{"formula": "RuAl2", "sg": "No. 139", "case": "+2.25% axial strain along [001] at fixed cross-section", "xc": "AM05+SOC", "computed band gap [eV]": 0.00, "measured": "unstrained RuAl2 (Fddd): band gap 0.3 eV (polycrystal, 95% dense, Arrhenius fit of resistivity above 500 K)"}